| formula | symmetry | case | measured | functional | remark | volume [Å³/atom] |
|---|---|---|---|---|---|---|
| Mn1 S4 Y2 | Fd-3m | +2% uniaxial strain along [001] | - | PBEsol | - | 23.4 |
| gadolinium oxyfluoride | Cmme | - | - | r2SCAN | - | 12.2 |
| La1 Mn1 P2 Ru1 | F222 | - | - | MACE-MPA-0 (machine-learned potential) | - | 16.6 |
| C6H8N2O3 | C2/c | at 6 GPa | C6H8N2O3 (C2/c) at ambient pressure: volume 9.15 Å³/atom (120 K, diffraction) | HSE06+D3(BJ) | - | 7.2 |
| CsCrTe2 | R3m | -0.5% biaxial strain in the (0001) plane | - | r2SCAN | - | 32.7 |
| Cl6 Mg1 Ti1 | R-3 | - | - | HSE06 | - | 22.9 |
| Co1 Ti1 V3 Zr1 | R3m | - | - | r2SCAN | - | 14.9 |
| Cu3 Ta2 Ti2 | P3m1 | - | - | HISS | - | 14.9 |
| CrRhTe | Cmcm | at 4 GPa | - | r²SCAN+D3(BJ) | - | 18.4 |
| C3 Nb4 V1 | P63/mmc | - | - | MACE-MPA-0 (machine-learned potential) | - | 13.0 |
| zinc telluride | P6422 | at 4 GPa | ZnTe (F-43m) at ambient pressure: volume 28.22 Å³/atom (diffraction) | SevenNet-l3i5 (machine-learned potential) | - | 24.9 |
| C8H2Cl4O4 | C2/m | - | - | rVV10 | - | 14.0 |
| Ba2 Mn1 O6 Pb1 | P-3m1 | spins parallel | - | LDA+U | - | 15.4 |
| Cu2 Ga2 S1 Te3 | Pc | P1 order with 42% unlike pairs | - | PBEsol | - | 24.5 |
| Co2 Gd1 Ge2 | I4/mmm | - | - | PBEsol | not the ground state | 15.4 |
| C2 P2 Ti3 V1 | P-3m1 | +3.6% uniaxial strain along [0001] | - | r²SCAN+D3(BJ) | - | 12.1 |
| AgAlSeSO8 | Cm | - | - | r2SCAN | - | 12.4 |
| barium titanium sulfide | Pm-3m | - | BaTiS3 (P63/mmc): volume 22.92 Å³/atom (diffraction) | HISS | - | 21.9 |
| CH7F5N6O2S | P-1 | at 3 GPa | CH7F5N6O2S (P-1) at ambient pressure: volume 10.11 Å³/atom (293 K, diffraction) | rVV10 | - | 8.6 |
| A15 Zr3Au | Pm-3n | -1.5% biaxial strain in the (111) plane | unstrained Zr3Au (Pm-3n): volume 20.64 Å³/atom (diffraction) | EAM (force field) | - | 23.0 |
| Cs1 F5 Pb2 | I4/mmm | - | - | LDA | - | 17.6 |
| La1 Rh1 Si2 | Cmcm | +2% uniaxial strain along [010] | - | MACE-MPA-0 (machine-learned potential) | - | 19.6 |
| Pd5 Zn3 | Cmmm | +3% biaxial strain in the (010) plane | - | PBEsol | - | 14.3 |
| Y3GaO | Pm-3m | - | - | TM | - | 20.4 |
| Ir1 Li1 Sn1 Ti1 | F-43m | - | - | BLYP | - | 16.5 |
| Fe2 Mg1 O6 Ta1 | R3 | - | - | r2SCAN | not the ground state | 10.7 |
| BaSc2FeO6 | R-3 | - | - | CHGNet 0.3.0 (machine-learned potential) | - | 14.3 |
| Ag2 Co1 Mo1 | Cmcm | - | - | PBEsol | - | 14.8 |
| Ca1 Co1 Ni1 Sn2 | I-4m2 | - | - | LDA | - | 18.9 |
| Ti3Al7 | C2/m | - | - | EAM (force field) | - | 16.6 |
| Ge1 Li1 Nb1 Ru1 | F-43m | - | - | PBEsol | - | 13.8 |
| Ag5 Pt1 | C2/m | - | - | optPBE-vdW | - | 17.5 |